Simulation summary

Ta4NbW (P4/mmm) | r²SCAN | plasma frequency along the a axis: 7.9 eV | c-axis plasma frequency: 5.6 eV
LaIrAs (I41md) | r²SCAN | plasma frequency along the a axis: 3.2 eV | c-axis plasma frequency: 2.7 eV
fluorite PaO$_2$ | r²SCAN | plasma frequency ω$_p$: 3.2 eV | ⟨v_F²⟩^(1/2): 0.28 ×10⁶ m/s | spin-summed density of states at the Fermi energy: 0.63 per eV per atom | electron–phonon mass-enhancement parameter λ: 0.37 | transport electron-phonon coupling constant: 0.38 | phonon energy at which the cumulative transport electron-phonon coupling reaches half its total: 44 meV
δ-YH2 (Fm-3m) | r²SCAN | plasma frequency ω$_p$: 4.7 eV | ⟨v_F²⟩^(1/2): 0.69 ×10⁶ m/s | spin-summed density of states at the Fermi energy: 0.22 per eV per atom | electron–phonon mass-enhancement parameter λ: 0.30 | transport electron-phonon coupling constant: 0.40 | phonon energy at which the cumulative transport electron-phonon coupling reaches half its total: 20 meV; vs experiment: YH2 (Fm-3m): plasma energy 4.45 eV (film, ellipsometry)
hexagonal ScS (P6$_3$/mmc) | r²SCAN | plasma frequency ω$_p$: 2.8 eV | ⟨v_F²⟩^(1/2): 0.37 ×10⁶ m/s | logarithmic moment ω$_{ln}$ of the Eliashberg function: 23 meV | Allen–Dynes root-mean-square phonon frequency ω$_2$: 26 meV | λ⟨ω²⟩: 200 meV² | phonon energy at which the cumulative electron-phonon coupling λ(ω) reaches half its total: 22 meV
tetragonal LaAg$_2$Si$_2$ (I4/mmm) | r²SCAN | plasma frequency ω$_p$: 4.3 eV | ⟨v_F²⟩^(1/2): 0.74 ×10⁶ m/s | logarithmic moment ω$_{ln}$ of the Eliashberg function: 18 meV | Allen–Dynes root-mean-square phonon frequency ω$_2$: 23 meV | λ⟨ω²⟩: 130 meV² | phonon energy at which the cumulative electron-phonon coupling λ(ω) reaches half its total: 15 meV
orthorhombic Ti$_6$Ge$_5$ (Ibam) | r²SCAN | plasma frequency ω$_p$: 2.0 eV | ⟨v_F²⟩^(1/2): 0.16 ×10⁶ m/s | spin-summed density of states at the Fermi energy: 1.03 per eV per atom | electron–phonon mass-enhancement parameter λ: 0.77 | transport electron-phonon coupling constant: 0.74 | phonon energy at which the cumulative transport electron-phonon coupling reaches half its total: 19 meV
YCu8In3 (R3m) | r²SCAN | plasma frequency along the a axis: 3.9 eV | c-axis plasma frequency: 3.4 eV
tetragonal BaNiSn$_3$ (I4mm) | PBEsol + spin-orbit coupling | plasma frequency ω$_p$: 4.0 eV | ⟨v_F²⟩^(1/2): 0.65 ×10⁶ m/s | spin-summed density of states at the Fermi energy: 0.36 per eV per atom | electron–phonon mass-enhancement parameter λ: 0.27 | transport electron-phonon coupling constant: 0.27 | phonon energy at which the cumulative transport electron-phonon coupling reaches half its total: 12 meV
cubic HfRuIrIn (F$\bar{4}$3m) | r²SCAN | plasma frequency ω$_p$: 1.6 eV | ⟨v_F²⟩^(1/2): 0.39 ×10⁶ m/s | logarithmic moment ω$_{ln}$ of the Eliashberg function: 16 meV | Allen–Dynes root-mean-square phonon frequency ω$_2$: 20 meV | λ⟨ω²⟩: 13 meV² | phonon energy at which the cumulative electron-phonon coupling λ(ω) reaches half its total: 19 meV
hexagonal Hf$_3$N (P6$_3$22) | PBEsol + spin-orbit coupling | plasma frequency ω$_p$: 2.1 eV | ⟨v_F²⟩^(1/2): 0.31 ×10⁶ m/s | logarithmic moment ω$_{ln}$ of the Eliashberg function: 15 meV | Allen–Dynes root-mean-square phonon frequency ω$_2$: 25 meV | λ⟨ω²⟩: 120 meV² | phonon energy at which the cumulative electron-phonon coupling λ(ω) reaches half its total: 15 meV
full-Heusler Ni$_2$ZrGa | r²SCAN | plasma frequency ω$_p$: 4.2 eV | ⟨v_F²⟩^(1/2): 0.35 ×10⁶ m/s | logarithmic moment ω$_{ln}$ of the Eliashberg function: 5.3 meV | Allen–Dynes root-mean-square phonon frequency ω$_2$: 9.3 meV | λ⟨ω²⟩: 150 meV² | phonon energy at which the cumulative electron-phonon coupling λ(ω) reaches half its total: 5.4 meV
tetragonal La$_2$NiPt$_3$Si$_4$ (P$\bar{4}$m2) | r²SCAN | plasma frequency ω$_p$: 4.3 eV | ⟨v_F²⟩^(1/2): 0.46 ×10⁶ m/s | spin-summed density of states at the Fermi energy: 0.59 per eV per atom | electron–phonon mass-enhancement parameter λ: 0.90 | transport electron-phonon coupling constant: 0.99 | phonon energy at which the cumulative transport electron-phonon coupling reaches half its total: 9.4 meV
tetragonal HfSiSe (P4/nmm) | PBEsol + spin-orbit coupling | plasma frequency ω$_p$: 2.5 eV | ⟨v_F²⟩^(1/2): 0.55 ×10⁶ m/s | spin-summed density of states at the Fermi energy: 0.14 per eV per atom | electron–phonon mass-enhancement parameter λ: 0.14 | transport electron-phonon coupling constant: 0.14 | phonon energy at which the cumulative transport electron-phonon coupling reaches half its total: 21 meV
rhombohedral SnP$_3$ (R$\bar{3}$m) | PBEsol + spin-orbit coupling | plasma frequency along the a axis: 3.0 eV | c-axis plasma frequency: 4.3 eV
BaCuIn2Ge (I4mm) | r²SCAN | plasma frequency along the a axis: 4.9 eV | c-axis plasma frequency: 2.5 eV
TaNb2Sn (P42/mmc) | r²SCAN | plasma frequency along the a axis: 3.5 eV | c-axis plasma frequency: 3.7 eV
tetragonal La$_2$PtAuAl$_6$ (P4mm) | PBEsol + spin-orbit coupling | plasma frequency ω$_p$: 3.7 eV | ⟨v_F²⟩^(1/2): 0.49 ×10⁶ m/s | spin-summed density of states at the Fermi energy: 0.44 per eV per atom | electron–phonon mass-enhancement parameter λ: 0.37 | transport electron-phonon coupling constant: 0.36 | phonon energy at which the cumulative transport electron-phonon coupling reaches half its total: 13 meV
211 MAX phase V$_2$AlC | r²SCAN | plasma frequency along the a axis: 4.8 eV | c-axis plasma frequency: 2.3 eV
tetragonal La$_3$V$_2$N$_6$ (I4/mmm) | r²SCAN | plasma frequency ω$_p$: 2.6 eV | ⟨v_F²⟩^(1/2): 0.33 ×10⁶ m/s | spin-summed density of states at the Fermi energy: 0.32 per eV per atom | electron–phonon mass-enhancement parameter λ: 0.51 | transport electron-phonon coupling constant: 0.65 | phonon energy at which the cumulative transport electron-phonon coupling reaches half its total: 33 meV
monoclinic Ni$_3$Ge$_4$ (C2/m) | r²SCAN | plasma frequency ω$_p$: 4.6 eV | ⟨v_F²⟩^(1/2): 0.52 ×10⁶ m/s | spin-summed density of states at the Fermi energy: 0.43 per eV per atom | electron–phonon mass-enhancement parameter λ: 0.41 | transport electron-phonon coupling constant: 0.44 | phonon energy at which the cumulative transport electron-phonon coupling reaches half its total: 16 meV
L12 TiPt$_3$ | r²SCAN | plasma frequency ω$_p$: 2.6 eV | ⟨v_F²⟩^(1/2): 0.38 ×10⁶ m/s | logarithmic moment ω$_{ln}$ of the Eliashberg function: 14 meV | Allen–Dynes root-mean-square phonon frequency ω$_2$: 18 meV | λ⟨ω²⟩: 32 meV² | phonon energy at which the cumulative electron-phonon coupling λ(ω) reaches half its total: 17 meV
rhombohedral Er$_2$Rh$_3$Si (R$\bar{3}$m) | r²SCAN | plasma frequency ω$_p$: 4.5 eV | ⟨v_F²⟩^(1/2): 0.52 ×10⁶ m/s | logarithmic moment ω$_{ln}$ of the Eliashberg function: 14 meV | Allen–Dynes root-mean-square phonon frequency ω$_2$: 18 meV | λ⟨ω²⟩: 150 meV² | phonon energy at which the cumulative electron-phonon coupling λ(ω) reaches half its total: 14 meV
rhombohedral InTi$_3$Se$_6$ (R$\bar{3}$) | r²SCAN | plasma frequency ω$_p$: 2.1 eV | ⟨v_F²⟩^(1/2): 0.33 ×10⁶ m/s | logarithmic moment ω$_{ln}$ of the Eliashberg function: 13 meV | Allen–Dynes root-mean-square phonon frequency ω$_2$: 17 meV | λ⟨ω²⟩: 100 meV² | phonon energy at which the cumulative electron-phonon coupling λ(ω) reaches half its total: 16 meV